## PbCdSnTe3 (space group P3m1), +3.6% biaxial strain in the (0001) plane, other dimensions held
GGA-PBEsol results
remark: doubtful: the gap is so narrow that the bands may be crossed or inverted
calculated smallest valence-to-conduction band gap at the same k-point: 0.481 eV

## Au3TaS3Te (space group R3m)
HSE results
calculated smallest valence-to-conduction band gap at the same k-point: 2.244 eV
directionally averaged hole effective mass (harmonic mean): 0.471 m₀

## tetragonal AgAlGeO$_4$ (space group I$\bar{4}$), +2.4% (001) biaxial strain
DD-PBE0 results
calculated smallest valence-to-conduction band gap at the same k-point: 3.566 eV

## K2HfBr5I (space group I4mm)
M11 results
calculated smallest valence-to-conduction band gap at the same k-point: 8.718 eV
median energy of optical excitations: 14.17 eV

## monoclinic SiF$_4$ (space group C2/c)
B3LYP results
calculated smallest valence-to-conduction band gap at the same k-point: 10.43 eV

## C5N4 (space group R3c), +2% biaxial strain in the (11-20) plane
HSE06+D3 results
calculated smallest valence-to-conduction band gap at the same k-point: 7.721 eV
median energy of optical excitations: 10.38 eV
strain energy: 0.077 meV atom⁻¹
mean biaxial stress (tension positive): 0.358 GPa

## orthorhombic Be$_2$AsN$_3$ (space group Cmc2$_1$), at the lattice parameters of Be$_2$PN$_3$
HSE results
calculated smallest valence-to-conduction band gap at the same k-point: 5.526 eV

## LuNbSe4 (space group C2/c)
HSE results
calculated smallest valence-to-conduction band gap at the same k-point: 0.673 eV

## defect chalcopyrite CdAl$_2$Te$_4$
PBEsol+D3 results
calculated smallest valence-to-conduction band gap at the same k-point: 1.623 eV

## cubic Kr (space group Im$\bar{3}$m)
GW (G0W0@LDA) results
calculated smallest valence-to-conduction band gap at the same k-point: 11.32 eV
measured: Kr (Fm-3m): band gap = 11.59 eV

## triclinic C$_{10}$H$_{11}$NTe (space group P$\bar{1}$)
optB88-vdW results
calculated smallest valence-to-conduction band gap at the same k-point: 2.803 eV

## C2H8BrNOGe (space group P-1), at 4.5 GPa
LDA results
calculated smallest valence-to-conduction band gap at the same k-point: 3.552 eV

## Pb4CdS4Te (space group I4/m), +1% uniaxial strain along [100]
GGA-PBEsol results
calculated smallest valence-to-conduction band gap at the same k-point: 0.749 eV

## monoclinic ordered Sn$_{0.5}$Ge$_{0.5}$O (space group Pc)
LDA results
calculated smallest valence-to-conduction band gap at the same k-point: 2.034 eV

## rhombohedral In$_2$Al$_5$P$_3$As$_4$ (space group R3m), under an applied pressure of 1 GPa
HSE results
calculated smallest valence-to-conduction band gap at the same k-point: 1.898 eV

## monoclinic ordered ZnSn$_{0.75}$Si$_{0.25}$P$_2$ (space group C2), -1.2% (001) biaxial strain
HSE12s results
calculated smallest valence-to-conduction band gap at the same k-point: 1.873 eV

## orthorhombic GeSi$_2$O$_6$ (space group C222), +0.8% (001) biaxial strain
LDA results
calculated smallest valence-to-conduction band gap at the same k-point: 4.617 eV

## orthorhombic barium magnesium oxide BaMg$_2$O$_3$ (space group Immm)
GGA-PBEsol results
calculated smallest valence-to-conduction band gap at the same k-point: 3.296 eV

## Pb4Bi4Se5Te5 (space group Pm), +1.6% biaxial strain in the (001) plane
rev-vdW-DF2 results
calculated smallest valence-to-conduction band gap at the same k-point: 0.444 eV

## TlInBiH (space group P3m1)
HSE results
calculated smallest valence-to-conduction band gap at the same k-point: 1.088 eV

## orthorhombic ordered YGa$_{0.5}$In$_{0.5}$N$_2$ (space group Cmmm)
HSE results
remark: doubtful: the cell's symmetry or starting geometry may have kept it from a lower structure
calculated smallest valence-to-conduction band gap at the same k-point: 1.524 eV

## monoclinic C$_6$H$_{18}$SSi$_2$ (space group C2/c), under an applied pressure of 6 GPa
DSH results
calculated smallest valence-to-conduction band gap at the same k-point: 7.784 eV

## orthorhombic AgC$_2$N$_3$ (space group Pnma)
M06-HF results
calculated smallest valence-to-conduction band gap at the same k-point: 10.79 eV

## trigonal In$_2$CF$_2$ (space group P$\bar{3}$m1)
HSE results
calculated smallest valence-to-conduction band gap at the same k-point: 0.409 eV